Within DFT-PBE, Zr4SiGe3 (space group Pmm2) is found to have a cell volume per atom of 21.4 Å³/atom. Within DFT-r2SCAN, diamond (carbon) (uniaxial [110] strain of -1%) is found to have a cell volume per atom of 5.6 Å³/atom. Experimentally, unstrained C (Fd-3m) has a volume of 5.67 Å³/atom (283 K, diffraction). MgZn2O3 (space group Cm) was studied in MACE-MPA-0 (machine-learned potential), where its heat of formation equals -1.97 eV atom⁻¹. Within DFT-r2SCAN, MgCdHgSe3 (space group #156) is found to have a cell volume per atom of 28.2 Å³/atom.